{"formula": "BaSm2PtO5", "sg": "P4/mbm, tetragonal", "case": "substitutional lanthanum on the barium site, growth conditions giving the lowest defect formation energy", "xc": "r2SCAN with HSE06 band edges", "remark": "further charges may be stable", "energy of defect formation with the Fermi level at the gap centre [eV]": 1.68}
{"formula": "double perovskite La2NiIrO6", "xc": "r2SCAN+U", "Ir-site V_zz [×10²¹ V/m²]": -28.0, "(V_xx − V_yy)/V_zz at the Ir site": 0.21, "magnitude of the Ir quadrupole coupling constant [MHz]": 552, "highest NQR transition frequency for Ir [MHz]": 278}
{"formula": "Pd2PtAu2", "sg": "C2/m, monoclinic", "case": "197Au Mössbauer spectroscopy", "xc": "r2SCAN meta-GGA", "gold quadrupole splitting Δ [mm/s]": -0.56, "Au-site V_zz [×10²¹ V/m²]": -5.23, "(V_xx − V_yy)/V_zz at the Au site": 0.26}
{"formula": "monoclinic copper germanium sulfide", "experiment": "band gap = 1.59 eV (exciton photoluminescence)", "xc": "GW (G0W0@r2SCAN)", "calculated energy band gap [eV]": 1.0}
{"formula": "K3LiHg2F9", "sg": "P-3m1", "xc": "r2SCAN meta-GGA", "Hg-site V_zz [×10²¹ V/m²]": 0.98, "(V_xx − V_yy)/V_zz at the Hg site": 0.00, "magnitude of the Hg quadrupole coupling constant [MHz]": 9.13, "highest NQR transition frequency for Hg [MHz]": 4.56}
{"formula": "Sc2Cr4Ge5", "sg": "Ibam, orthorhombic", "xc": "r2SCAN meta-GGA", "formation energy relative to the convex hull [meV per atom]": 8}
{"formula": "LaPtAgAl2", "sg": "P4/nmm, tetragonal", "xc": "r2SCAN meta-GGA", "Pt-site V_zz [×10²¹ V/m²]": 3.77, "(V_xx − V_yy)/V_zz at the Pt site": 0.00}
{"formula": "Sc5CoRu4", "sg": "P4/mmm", "xc": "r2SCAN + SOC", "magnetic anisotropy energy density [MJ/m³]": -0.026, "E_MCA [meV per magnetic atom]": -0.026}
{"formula": "Hg0.125Zn0.75Mg0.125S–MgSe0.75S0.25 heterointerface, strained to GaAs (001)", "xc": "HSE06 + SOC", "remark": "the hole barrier from the first layer into the second missed its lab check", "valence band offset ΔE_v (positive if lower in the second layer) [eV]": 0.406}
{"formula": "silver tantalate", "sg": "R-3c, rhombohedral", "case": "tantalum-on-silver antisite, host decomposition products as atomic reservoirs", "xc": "r2SCAN with HSE06 band edges", "remark": "further charges may be stable", "E_f(q = +3, E_F = E_VBM) [eV]": -0.79, "E_f(q = +2, E_F = E_VBM) [eV]": 2.58}
{"formula": "ZrCrFe", "sg": "Amm2, orthorhombic", "xc": "r2SCAN + SOC", "magnetic anisotropy energy density [MJ/m³]": 0.18, "E_MCA [meV per magnetic atom]": 0.027, "μ₀H_K [T]": 2.0, "magnetic hardness parameter": 2.11, "upper limit of the energy product [kJ/m³]": 10}
{"formula": "Ag2BeSiSe4", "sg": "I-4, tetragonal", "xc": "r2SCAN meta-GGA", "rms vibrational amplitude of silver along a single axis at T = 298 K [Å]": 0.168, "rms vibrational amplitude of beryllium along a single axis at T = 298 K [Å]": 0.116, "rms vibrational amplitude of silicon along a single axis at T = 298 K [Å]": 0.096, "rms vibrational amplitude of selenium along a single axis at T = 298 K [Å]": 0.112}
{"formula": "Cs2Mn3Se4", "sg": "Ibam, orthorhombic", "xc": "r2SCAN meta-GGA", "antiferromagnetic ordering temperature [K]": 187, "T_MF [K]": 841}
{"formula": "MgIn2Sn", "sg": "P4mm, tetragonal", "xc": "r2SCAN meta-GGA", "formation energy relative to the convex hull [meV per atom]": 90}
{"formula": "SrLa2MgIr", "sg": "P4/mmm, tetragonal", "xc": "r2SCAN meta-GGA", "Ir-site V_zz [×10²¹ V/m²]": -51.0, "(V_xx − V_yy)/V_zz at the Ir site": 0.00, "magnitude of the Ir quadrupole coupling constant [MHz]": 1006, "highest NQR transition frequency for Ir [MHz]": 503}
{"formula": "ZnGa3ON3", "sg": "P1", "case": "Al on Zn's site, site 1a at 0.49 0.5 0.5", "xc": "r2SCAN with HSE06 band edges", "remark": "further charges may be stable", "(+/0) donor level above the valence band [eV]": 2.58}
{"formula": "Cu2CoTi3S8", "sg": "R-3m, rhombohedral", "xc": "r2SCAN + SOC", "local orbital moment on Co for spin quantisation along the c axis [μB]": 0.007, "μ_orb of Co (spins ∥ a) [μB]": 0.029}
{"formula": "Ta3FeN", "sg": "Cmcm, orthorhombic", "xc": "r2SCAN + SOC", "magnetic anisotropy energy density [MJ/m³]": 1.73, "E_MCA [meV per magnetic atom]": 0.74}
{"formula": "a-Sr0.7Hf0.3O1.3/GaN gate stack", "xc": "r2SCAN meta-GGA", "remark": "a learned potential made the glass", "volumetric mass density of the gate dielectric [g cm⁻³]": 5.565, "insulator's high-frequency relative permittivity ε_∞": 3.302}
{"formula": "indium monosulfide", "sg": "P6_3/mmc, hexagonal", "xc": "r2SCAN + SOC", "intrinsic charge-carrier density (n_i, 600 K) [cm^-3]": 8.3e+13}
{"formula": "CaSc2Ni9", "sg": "R-3m, rhombohedral", "xc": "r2SCAN + SOC", "magnetic anisotropy energy density [MJ/m³]": -0.27, "E_MCA [meV per magnetic atom]": -0.029}
{"formula": "2-manganese tetraphosphide", "sg": "P-1, triclinic", "case": "valence-band holes", "xc": "HSE06 + SOC", "highest power factor normalised by the relaxation time at 300 K [×10¹⁰ W/(m K² s)]": 17, "highest power factor normalised by the relaxation time at 600 K [×10¹⁰ W/(m K² s)]": 45, "highest power factor normalised by the relaxation time at 900 K [×10¹⁰ W/(m K² s)]": 63}
{"formula": "Sr5BiP2", "sg": "I4/mcm, tetragonal", "xc": "r2SCAN+rVV10", "Bi 6s orbital occupancy per atom": 1.8, "centroid of the occupied Bi 6s PDOS (E_VBM = 0) [eV]": -10.41, "Bi 6p orbital occupancy per atom": 4.9, "centroid of the occupied Bi 6p PDOS (E_VBM = 0) [eV]": -1.85, "P 3p orbital occupancy per atom": 5.0, "centroid of the occupied P 3p PDOS (E_VBM = 0) [eV]": -1.99}
{"formula": "vanadium monosulfide", "sg": "P-6m2, hexagonal", "xc": "r2SCAN + SOC", "magnetic anisotropy energy density [MJ/m³]": 0.030, "E_MCA [meV per magnetic atom]": 0.0050}